ZnO (F-43m) (-0.75% biaxial strain in the (001) plane) was studied in PBEsol, where its volume equals 11.8 Å³ per atom. When unstrained ZnO (P63mc) is measured, the volume is 11.90 Å³/atom (298 K, diffraction).